We ran r²SCAN on FeCoB₂ in P2₁/m, monoclinic and found that its heat of formation is -0.24 eV per atom.

When CdIn₂GeN₄ in I4̄2m, tetragonal is calculated with derived from AMSET without the carriers' screening of phonons (r2SCAN's bands fitted to HSE06's, with spin-orbit coupling), and from the phonons' Boltzmann equation (r2SCAN+rVV10), the peak p-type ZT at 600 K with the lattice thermal conductivity scaled from 300 K is 0.067.

We ran r2SCANh on ZnAlSbTe in R3m and found that its magnetic moment is 0.00 μB/atom.

When Pd₄AuB in C2/m, monoclinic is calculated with anisotropic Eliashberg theory in r2SCAN, the r2SCAN superconducting critical temperature from the anisotropic Eliashberg equations is 0.0 K.

When Mg₂Ti₃O₈ in P6₃mc, hexagonal is calculated with r2SCAN+U, the atomic volume is 10.9 Å³ per atom.

We ran Meep, on r2SCAN+rVV10 on BaPtBi in P6̄m2, hexagonal and found that its ER of the wire-grid polarizer (WGP) at 365 nm is 21.8 dB and its 365 nm transmittance as a wire-grid polarizer is 67 %.

We ran r2SCAN+rVV10 on SrIn₂As₂ in P6₃/mmc, hexagonal and found that its atomic volume is 28.1 Å³ per atom.

When ordered Ba₀.₂Sr₀.₈O in R3̄m, rhombohedral is calculated with r²SCAN, the density is 5.25 g/cm³, the energy relative to competing phases is 14 meV/atom and the cohesive energy per atom is 5.26 eV per atom.

We ran r²SCAN on ordered Cd₀.₇₅Zn₀.₂₅Se in I4̄2m, tetragonal and found that its heat of formation is -0.78 eV per atom.

As measured, Cu2MgO3 (Pmmn) has a volume of 9.94 Å³/atom (diffraction). When güggenite (Cu₂MgO₃) is calculated with r2SCAN+U, the atomic volume is 9.9 Å³ per atom.

We ran r2SCAN+rVV10 on GaBr in Cmcm and found that its heat of formation is -0.52 eV per atom.

We ran r²SCAN on Pd5InP in P4/mmm and found that its heat of formation is -0.60 eV per atom.

When YScO₂(O₂) in Cm, monoclinic is calculated with HSE, the largest eigenvalue of the κl tensor at 300 K (HSE06 + BTE) is 12.80 W/(m K).

When CaScSbTe in P6₃mc, hexagonal is calculated with r2SCAN+rVV10, the compression modulus is 53 GPa.

We ran r²SCAN on LaAu₃Si₂ in Cmcm, orthorhombic and found that its shear modulus is 42 GPa and its E is 112 GPa.

Experiment gives ZrGe2 (Cmcm) a superconducting temperature of 0.3 K (oC12 (ZrSi2)). When zirconium digermanide (ZrGe₂) in Cmcm, orthorhombic is calculated with anisotropic Eliashberg theory in PBEsol, the superconducting critical temperature Tc (anisotropic Migdal–Eliashberg) is 0.0 K.

When OsAl₂ in I4/mmm, tetragonal (temperature: 300, mass of: Al, mass: 9.0) is calculated with Boltzmann equation in r2SCAN, with Al's mass set to 9, the wave-like tunneling fraction of the lattice thermal conductivity at 300 K from the Boltzmann transport equation in r2SCAN with the mass of one element altered is 0.32 %, the four-phonon contribution to the total scattering rate of heat-carrying phonons at 300 K with one element's mass modified (BTE, r2SCAN) is 3.7 %, the Λ50 at 300 K (phonon BTE, r2SCAN, mass of one element changed) is 134.2 nm, the κph,a (300 K, r2SCAN BTE, modified mass for one atomic species) is 39.49 W/(m K), the b-axis lattice thermal conductivity at 300 K (BTE, r2SCAN) with the atomic mass of one element changed is 39.49 W/(m K) and the lattice thermal conductivity along the c axis at 300 K (BTE, r2SCAN, one element's mass modified) is 32.93 W/(m K).

We ran r2SCAN+rVV10 on gallium germanium telluride (GaGeTe) in R3̄m, rhombohedral and found that its heat of formation is -0.28 eV per atom.

When the (101̄0) Sn₃Te₂Se surface in P3̄m1, trigonal is calculated with r²SCAN, the surface energy γ is 0.21 J/m2.

When the (023) Zr₄AlC₂ surface in Cmcm, orthorhombic is calculated with r²SCAN, the surface energy γ is 1.93 J/m2.

We ran HSE06+D3 on Cd₃Te₂S in P3m1, trigonal and found that its magnetic moment is 0.00 μB/atom.

When CsCl-type MnHg in Pm-3m is calculated with r²SCAN, the density is 11.62 g/cm³, the energy relative to competing phases is 41 meV/atom, the cohesive energy per atom is 1.80 eV per atom and the density of states at the Fermi energy is 0.46 per eV per atom.

We ran Boltzmann equation in r2SCAN+rVV10 on AgCuHgGeTe₄ in I4̄, tetragonal and found that its mean phonon Γ/ω (r2SCAN+vdW, 300 K) is 4.2 %.

We ran r2SCAN with independent particles and HSE06's gap, where absorption reaches 1 per μm on LuAM (LuAM) (gap: HSE06, wavelength: 589, thickness: 500) (remark: by direct transitions alone, 0.06 eV above the indirect gap) and found that its photon energy at which the absorption coefficient reaches 1 μm⁻¹ is 5.80 eV.

When the (001) Sc₂TiPt₃ surface in Immm, orthorhombic is calculated with r²SCAN, the work function is 3.64 eV.

When Ce₂Pt₃Al₅ in Cmc2₁, orthorhombic (non-spin-polarized) is calculated with r²SCAN, the atomic volume is 18.5 Å³ per atom.

We ran r²SCAN on Hf₃CAs in Cmcm, orthorhombic and found that its minimum over directions of the r2SCAN phonon-limited resistivity ρ at 300 K is 20.16 μΩ cm.

We ran r²SCAN on the (001) Ta₄SiB surface in P4/mcc, tetragonal and found that its surface energy γ is 2.94 J/m2.

We ran phonons alone in r2SCAN, at 300 K on Sc₃Ti₅N₈ in R3̄m, rhombohedral and found that its r2SCAN electron mean free path at 300 K is 4.6 nm.

We ran r2SCAN0 on K2NiF4-type Ca2GeO4 in I4/mmm and found that its static relative permittivity is 18.4.

When BeCdGe₂As₄ in I4̄, tetragonal is calculated with r²SCAN, the computed band-gap energy is 0.64 eV.

Measurements on PbSnO3 (Fd-3m) find a band gap of 2.8 eV (powder, UV-vis diffuse reflectance). When PbSnO3 in R-3 (temperature: 900, carriers: electrons, doping: 19) is calculated with r2SCAN's bands with HSE06+D3's correction to the gap (with spin-orbit coupling), the bandgap calculated with spin–orbit coupling (SOC) is 4.00 eV.